Calculations on zinc-blende BeS (space group F-43m) (at 9 GPa) with r2SCAN+D3(BJ) yield a harmonic average of the effective mass of holes over crystal directions of 0.444 mₑ.
With PET-OMAD-S (machine-learned potential), we obtain for cubic BAs (space group F$\bar{4}$3m, cubic) a bulk modulus of 134 GPa. In the lab, it shows a bulk modulus of 148 GPa (zinc blende).
With PBEsol, we obtain for BaCu2Se2 (space group I4/mmm) (-1.5% biaxial strain in the (001) plane) (remark: doubtful: the gap is so narrow that the bands may be inverted) a harmonic average of the effective mass of holes over crystal directions of 0.184 mₑ.
With LDA (VWN), we obtain for rhombohedral Au$_{5}$Sn (space group R32, rhombohedral) an average DOS within approximately ±0.2 eV of the Fermi level of 0.285 states/eV per atom.
With PBEsol, we obtain for trigonal CSi$_{3}$ (space group P3m1, trigonal) an average DOS within approximately ±0.2 eV of the Fermi level of 0.238 states/eV per atom and an average Fermi velocity of 5.725 10⁵ m/s.
With PBEsol, we obtain for tetragonal HfZrNb$_{2}$N$_{4}$ (space group I$\bar{4}$m2, tetragonal) an E$_{form}$ of -1.53 eV/atom.
With PET-OMAD-S (machine-learned potential), we obtain for trigonal Rb$_{2}$PtC$_{2}$ (space group P$\bar{3}$m1, trigonal) (constrained to the Cs$_{2}$PtC$_{2}$ lattice) (remark: without LO-TO splitting) an ω$_{max}$(Γ) of 1771 cm^-1. In the lab, unstrained Rb2PtC2 (P-3m1) shows a highest zone-centre phonon of 1833 cm⁻¹ (powder, Raman).
With PET-OMat-S+D3(BJ) (machine-learned potential), we obtain for löllingite-type RuAs$_{2}$ (2 GPa) an isotropic average of the lattice thermal conductivity tensor at 300 K of 37.39 W/mK and an orientation-averaged phonon thermal conductivity at 300 K for isotopically pure material of 39.70 W/mK. When RuAs2 (Pnnm) at ambient pressure is measured, the thermal conductivity is 16 W/(m K) (polycrystal, 295 K, laser flash).
Calculations on CdHgS2 (space group P-4m2) with LAK yield an alloy formation enthalpy from the F$\bar{4}$3m parent compounds HgS and CdS of 2.655 meV/atom.
Calculations on TaWMoAs3 (space group P3m1) with SevenNet-0 (machine-learned potential) yield an E$_{form}$ of -0.21 eV/atom.
With LDA, we obtain for tetragonal ordered AlAs$_{0.5}$Sb$_{0.5}$ (space group P$\bar{4}$m2, tetragonal) ((001) in-plane biaxial strain of +0.75%) a harmonic average of the effective mass of holes over crystal directions of 0.174 mₑ.
With r2SCAN, we obtain for TaVC (space group P3m1) a Debye temperature from elastic constants of 487.6 K.
Calculations on B2 RuAl (space group Pm$\bar{3}$m, cubic) (2.5 GPa) with r2SCAN (remark: without LO-TO splitting) yield an ω$_{max}$(Γ) of 330 cm^-1.
Calculations on B33 ZrNi (space group Cmcm) with PET-MAD-S 1.6 (machine-learned potential) yield a volume per atom of 16.6 A^3/atom. Experiment gives it a volume of 16.65 Å³/atom (diffraction).
Calculations on trigonal CdZn$_{2}$Sb$_{2}$ (space group P$\bar{3}$m1, trigonal) with r2SCAN yield a volume per atom of 24.1 A^3/atom.
Calculations on Nb2CN (space group P3m1) with optB88-vdW yield a volume per atom of 13.9 A^3/atom.
Calculations on hcp Re (space group P6$_{3}$/mmc, hexagonal) ((0001) in-plane biaxial strain of -2.4%) with PBEsol yield a min. optical phonon freq. at Γ (imag. as negative) of 112.9 cm^-1, a ρ$_{ab}$ (phonon-limited, 300 K) of 11.28 uOhm cm, a phonon-induced electrical resistivity in the c direction at 300 K of 7.979 uOhm cm, a total EPC strength λ of 0.656 and a mean free path of electrons at 300 K of 6.540 nm. When unstrained Re (P63/mmc) is measured, the resistivity is 17.5 μΩ cm (single crystal, in the basal plane, 275 K) and the electron–phonon coupling constant is 0.46 (by McMillan's formula). When unstrained Re (hcp, P63/mmc) is measured, the resistivity is 17.63 μΩ cm (single crystal, along c, 300 K).
Calculations on sphalerite (ZnS) ((001) in-plane biaxial strain of -1%) with Stillinger-Weber (force field) yield a volume per atom of 19.6 A^3/atom. As measured, unstrained ZnS (F-43m) has a volume of 19.78 Å³/atom (diffraction).
Calculations on cubic Pt$_{7}$Li (space group Fm$\bar{3}$m, cubic) (constrained to the Pt$_{7}$Cu lattice) with PBEsol yield a computed E$_{gap}$ of 0.00 eV.
With PBEsol, we obtain for fluorite-type SrCl2 (space group Fm-3m) (+2% biaxial strain in the (001) plane) a min. optical phonon freq. at Γ (imag. as negative) of 132.1 cm^-1, an isotropic average of the lattice thermal conductivity tensor at 300 K of 2.116 W/mK, a lattice thermal conductivity κ$_{⊥}$ (normal to c) at 300 K of 2.095 W/mK, a c-axis lattice thermal conductivity at 300 K of 2.156 W/mK and an orientation-averaged phonon thermal conductivity at 300 K for isotopically pure material of 2.127 W/mK. In experiments on unstrained SrCl2 (Fm-3m), the thermal conductivity is 2.3 W/(m K) (300 K).
With HSE06@PBE, we obtain for rhombohedral NaInSe$_{2}$ (space group R$\bar{3}$m, rhombohedral) a computed direct band gap of 2.083 eV.
With PET-OMAD-S (machine-learned potential), we obtain for zinc-blende GaP (space group F$\bar{4}$3m, cubic) ((001) in-plane biaxial strain of -0.75%) a strain energy of 0.916 meV/atom and an average in-plane stress (σ$_{xx}$ + σ$_{yy}$)/2 (tensile > 0) of -0.953 GPa.
Calculations on trigonal AuAg$_{2}$In (space group P3m1, trigonal) with SevenNet-0 (machine-learned potential) yield a volume per atom of 19.7 A^3/atom.
With PBEsol, we obtain for L10 PdPt (space group P4/mmm) a modulus of rigidity (Hill average) of 71.53 GPa, a Young's modulus (Voigt–Reuss–Hill average) of 196.0 GPa, a highest Γ-point phonon frequency of the simulation cell of 226.5 cm^-1, a mixing enthalpy (reference states: Pd and Pt, both in space group Fm$\bar{3}$m) of -30.02 meV/atom, a ν (Hill average) of 0.370 and a v$_{L}$ (polycrystal) of 4.519 km/s.